DFT results

| compound | space group | system | theory | remark | result | measured |
|---|---|---|---|---|---|---|
| vacancy-ordered double perovskite Cs2TiCl6 | - | oxygen substituting for chlorine, site fraction 1/24 | DFT (LDA) | doubtful: the cell isn't fully relaxed | theoretical widest DOS gap near the Fermi level E_F 2.043 eV; theoretical energy gap between occupied and unoccupied states 0.000 eV | Cs2TiCl6 (Fm-3m): optical gap 2.54 eV (film, optical absorption onset) |
| S2 Zr1 | - | neutral zirconium vacancy defect in a sheet, 36-site supercell | DFT (LDA) | - | WF 6.70 eV | - |
| Hf2 O8 Si1 Ti1 | P2, monoclinic | - | DFT-PBEsol | - | ρ 6.558 g/cm³; mean nearest-neighbor separation 1.876 Å; cell parameter a 5.360 Å; b 5.395 Å; cell length c 5.563 Å; cell angle beta (conventional cell) 118.0 deg | - |
| Cd1 Pb1 Se1 Te1 | R3m, rhombohedral | neutral cadmium vacancy defect, 28-atom cell, μ_i = μ_i(pure element) | PET-OMat-S (machine-learned potential) | - | E_form 1.42 eV | - |
| 4H-CdI2 | P6_3mc, hexagonal | nanosheet, 1 ML | HSE06@PBE | - | electron affinity χ 3.55 eV | - |
| rock-salt ScP | Fm-3m, cubic | (001)-oriented surface, film 5.3 angstroms in thickness | vdW-DF-cx | - | theoretical energy band gap 0.00 eV | bulk ScP (Fm-3m): band gap 1.1 eV |
| Fe1 Zr2 | I4/mcm, tetragonal | (101)-oriented surface, film 8.3 angstroms in thickness | MACE-MPA-0 (machine-learned potential) | - | surface energy σ 1.80 J/m2 | - |
| Cu6 S1 Se3 Te2 | P3m1, trigonal | - | DFT-PBEsol | - | E_form -0.08 eV/atom | - |
| As2 P1 Pd4 Sb1 Sr2 | P4mm, tetragonal | - | MS2 | - | DOS within ~0.4 eV of E_F 0.404 states/eV per atom | - |
| Bi1 Ge2 Sb1 Se3 Te2 | Cm, monoclinic | - | PET-MAD-S 1.6 (machine-learned potential) | doubtful: the cell and its end members may not have kept one structure | E_mix (ref. Ge2BiSbTe5 and Ge2BiSbSe5, both Cm) 6.301 meV per atom | - |
| Bi1 Sb1 Se2 Te1 | - | nanosheet | DFT-HSE06 | doubtful | E_vac − E_VBM 6.02 eV | - |
| InAl4P3As2 | R3m | (11-20) surface, 4.0 Å film | LAK | - | electron affinity χ 3.53 eV | - |
| rock-salt PbSe | Fm-3m | (110) surface, 17.4 Å film | DFT (LDA) | - | E_vac − E_VBM 4.79 eV | - |
| Ag1 I2 In1 | I4/mcm, tetragonal | - | HSEsol | - | theoretical energy band gap 0.86 eV | - |
| Ag2 Mo3 | C2/m, monoclinic | - | PET-OMAD-S (machine-learned potential) | - | cell volume per atom 15.7 A^3/atom | - |
| Nb1 O5 V1 | Cm, monoclinic | (010)-oriented surface, film 3.7 angstroms in thickness | r²SCAN+rVV10 | - | E_vac − E_VBM 7.14 eV | - |
| B1 C1 Li1 | P6_3/mmc, hexagonal | (11-20)-oriented surface, film 4.1 angstroms in thickness | DFT (LDA) | - | E_vac − E_VBM 4.05 eV | - |
| Hf1 Mo1 N2 | P-6m2, hexagonal | (11-20)-oriented surface, film 5.9 angstroms in thickness | DFT-PBEsol | - | WF 4.00 eV | - |
| α-quartz SiO2 | P3121 | (0001) surface, 5.4 Å film | DFT-PBEsol | - | E_vac − E_VBM 8.27 eV | SiO2 (amorphous): ionisation energy 9.4 eV |
| Hf | Cmcm, orthorhombic | zirconium substitutional, doped with 3.12% zirconium and biaxially strained by +0.75% in the (10-10) plane | DFT-PBEsol | - | cell parameter a 3.180 Å; b 5.441 Å; cell length c 5.027 Å; doped-site bond distance d_avg, averaged over the 12 nearest neighbours 3.143 Å; lattice volume change on a per-atom basis 0.035 % | - |
| Ge1 Se1 Sn1 Te1 | - | nanosheet | PBE+rVV10L | doubtful | E_vac − E_VBM 4.60 eV | - |
| Cd3Se2Te | P3m1 | (11-20) surface, 8.8 Å film | TPSS | - | E_vac − E_VBM 5.55 eV | - |
| Ga1 O3 Sc1 | R3c, rhombohedral | neutral lithium at an interstitial site, 40-atom cell, μ_i = μ_i(pure element) | DFT (LDA) | doubtful: it includes the strain energy of another functional's geometry | E_form 0.86 eV | - |
| Ge1 O12 Si2 Sn3 | P2, monoclinic | - | DFT-PBE | - | average distance from Si to its 4 nearest neighbors 1.641 Å; average distance from Ge to its 4 nearest neighbors 1.775 Å | - |
| α-LiAlO2 | - | lead substituting for aluminum, in-plane biaxial strain of +1%, (0001) orientation (pseudocubic {111}), 1-in-13 substitution | LAK | - | total magnetization of the cell 1 μ_B; maximum site-projected spin moment 0.289 μ_B | - |
| Hf1 O4 Ti1 | - | slab model of the (001) surface, about 7 Å thick, orientation given in the ordered crystal's axes, with tellurium in place of the outermost oxygen | TPSS | - | E_vac − E_VBM 5.15 eV | - |
| As2 Cd1 Hf1 O8 | I-4m2, tetragonal | (100)-oriented surface, film 3.4 angstroms in thickness | DFT-PBEsol | - | surface energy σ 0.69 J/m2 | - |
| Al1 As1 Ga2 Sb2 | Imm2, orthorhombic | (100)-oriented surface, film 8.6 angstroms in thickness | PBE+D3(BJ) | - | theoretical energy band gap 0.51 eV | - |
| Cu1 Nb1 O3 | R-3c, rhombohedral | - | DFT-r2SCAN | - | theoretical energy band gap 0.43 eV | Cu1 Nb1 O3 (C2/m): band gap 2.0 eV |
| rhombohedral Bi2Se3 | - | - | r²SCAN+D3(BJ) | - | electron band mass 0.15 m_0 | electron mass 0.16 m_e (density-of-states, from transport, extrapolated to band edge) |
| Lu1 O14 Sc5 Ta2 | C2, monoclinic | - | WC | - | m_h* (harmonic average over directions) 1.764 m_0 | - |
| Hf1 O4 Sn1 | Pmn2_1, orthorhombic | - | DFT-PBEsol | - | theoretical energy band gap 2.30 eV | - |